Computed values

Cu2WS2Se2, sheet by GLLB-SC -> calculated Eg (direct) 2.551 eV
Co2 Cu2 Ga1 In1 (No. 187) by PBE -> density of states at the Fermi energy 0.561 states/eV per atom, spin polarisation of the electronic states near the Fermi level -21.33 %, maximum local spin moment 1.105 μB
As1 Au1 Cl1 Tl1 (No. 156), at 2 GPa by optB88-vdW (remark: doubtful) -> avg. Fermi velocity vF 3.149 10⁵ m/s
HfTiFe2H2 (Amm2) by PBE+rVV10L -> electronic DOS in a window of about ±0.2 eV centered on the Fermi energy 0.760 states/eV per atom, spin polarisation of the electronic states near the Fermi level -13.13 %, maximum local spin moment 0.311 μB
Ag2GaAlS4 (Ama2) by PBEsol -> formation enthalpy -0.56 eV atom⁻¹
Li2 Nb1 O6 Ta1 (No. 5), uniaxial [010] strain of +1.2% by PBEsol -> a-axis lattice constant 5.018 Å, lattice parameter b 9.710 Å, cell length c 5.043 Å, calculated density 5.298 g/cm^3, mean NN distance 1.976 Å, shortest Li–X distance (X in the first shell) 2.049 Å
zinc-blende SiGe, at 2 GPa by LDA -> a-axis lattice constant 5.456 Å, calculated density 4.120 g/cm^3, mean NN distance 2.362 Å, shortest Si–X distance (X in the first shell) 2.362 Å, longest Si bond length in the first coordination shell 2.362 Å, change in cell volume -2.190 %
Co1 Cu2 Se4 Sn1 (No. 42), at 3 GPa by HSEsol -> maximum local spin moment 2.341 μB
ScCu2GaO4 (P-3m1), +0.8% uniaxial strain along [0001] by HSE06 -> calculated Eg (direct) 3.635 eV
MnFe2 (Fmmm) by PW91 -> average volume per atom 11.3 Å³/atom
Pb1 Te3 Tl4 (No. 140) by PET-MAD-S 1.6 (machine-learned potential) -> average volume per atom 33.4 Å³/atom; vs observed: volume = 31.96 Å³/atom (diffraction)
Mn2 N1 Ni2 (No. 65), at 12 GPa by PBE -> a-axis lattice constant 5.937 Å, lattice parameter b 6.282 Å, cell length c 2.711 Å, calculated density 7.925 g/cm^3, mean NN distance 1.901 Å, shortest Ni–X distance (X in the first shell) 1.899 Å